Computed values

orthorhombic Y₁₂Ni₅In (Immm) by r²SCAN => bulk modulus 58 GPa
monoclinic SnWO₄ (P2₁/c) by r²SCAN => bulk modulus 58 GPa [measured: SnWO4 (Pnna): bulk modulus 73.6 GPa (synchrotron powder XRD in a diamond-anvil cell)]
orthorhombic BaZrSe₃ (Pnma) by r2SCAN+rVV10 => bulk modulus 50 GPa
hexagonal SrAgAs (P6₃/mmc) by r²SCAN => bulk modulus 55 GPa